VCl3 (R-3) by rVV10 (remark: not the ground state) => cell volume per atom 22.4 Å^3/atom [measured: volume = 22.62 Å³/atom (diffraction)]